{"formula": "Pb3Ge3WO12", "sg": "R3, No. 146", "case": "-1% biaxial strain in the (0001) plane", "xc": "PBE0@PBE", "theoretical minimum direct band gap [eV]": 5.692}
{"formula": "HfMnZn intermetallic", "sg": "Ama2, No. 40", "case": "on the lattice of TaMnZn", "xc": "PBE", "average nearest-neighbor distance [Å]": 2.484, "mean distance between the hafnium site and the 16 closest atoms [Å]": 2.917}
{"formula": "Bi2FeAlO6", "sg": "R3", "case": "+1.5% biaxial strain in the (0001) plane, other dimensions held", "xc": "PBE", "net spin moment [Bohr magnetons per atom]": 0.5}
{"formula": "Sn3PtSe8 (tin platinum selenide)", "sg": "P-3m1, No. 164", "xc": "rVV10", "E_form [eV atom⁻¹]": -0.3}
{"formula": "ordered HfSn0.5Si0.5O4", "sg": "I-4m2, No. 119", "case": "-1% biaxial strain in the (001) plane", "xc": "MACE-MPA-0 (machine-learned potential)", "E_strain [meV per atom]": 2.596, "mean in-plane normal stress in the tension-positive convention [GPa]": -3.452}
{"formula": "L12 ZnPt3", "sg": "Pm-3m, No. 221", "xc": "PBEsol", "volume per atom [Å³ per atom]": 15, "experimental value": "volume = 14.75 Å³/atom (diffraction)"}
{"formula": "In4PAs2Sb", "sg": "Cm", "xc": "PBEsol", "volume per atom [Å³ per atom]": 29}
{"formula": "InTaO4 (indium tantalum oxide)", "sg": "Cmmm, No. 65", "xc": "r2SCAN", "calculated density [g cm⁻³]": 8.059, "average nearest-neighbor distance [Å]": 2.004, "lattice parameter a [Å]": 6.754, "b [Å]": 6.981, "c [Å]": 3.144, "mean distance between the tantalum site and the 6 closest atoms [Å]": 1.998}